Crystal  Symmetry  Case  experiment  Method  Result
orthorhombic OsSb$_2$  Pnnm  -  -  optB88-vdW  calculated least direct gap 0.74 eV
Mg3(BO3)2  Pnnm  -  -  revPBE+D3  electronic permittivity 2.88
tetragonal Ge$_2$Na$_2$Se$_6$Zn  I4/mcm  on the r2SCAN+rVV10 structure  Ge2Na2Se6Zn (tetragonal): band gap 2.36 eV  G₀W₀@r2SCAN, plus r2SCAN's shift by spin-orbit coupling  calculated band gap 2.75 eV
BSb  F-43m  -  -  revPBE+D3  energy of formation 0.34 eV per atom
monoclinic CsS$_2$Sb  P2$_1$/c  -  volume 32.64 Å³/atom (diffraction)  PBE+D3  volume 32.1 Å³ per atom
tetragonal O$_2$Se  P4$_2$/mbc  -  a = 8.35 Å (tetragonal)  PBE+D3  lattice constant a 8.412 Å; lattice constant c 5.138 Å
A15 V3Sn  Pm-3n  -  formation enthalpy -66.9 kJ/mol (cubic, 298 K)  r2SCAN+D4  energy of formation -0.16 eV per atom
zinc-blende AlSb  -  -  zone-centre LO phonon 338 cm⁻¹ (zincblende, single crystal, 300 K, Raman scattering)  PBE  highest phonon at Γ with LO-TO splitting 321 cm⁻¹; LO phonon at Γ 321 cm⁻¹
monoclinic NbO$_6$Sr$_2$Y  P2$_1$/c  -  -  B3LYP  energy of formation -3.41 eV per atom
rhombohedral Na$_2$O$_{11}$Ta$_4$  R$\bar{3}$c  -  -  vdW-DF2  energy of formation -3.07 eV per atom
TaCl5  C2/m  -  -  rVV10  calculated band gap 2.60 eV
TiOBr  Pmmn  -  volume 18.77 Å³/atom (diffraction)  rVV10  volume 18.3 Å³ per atom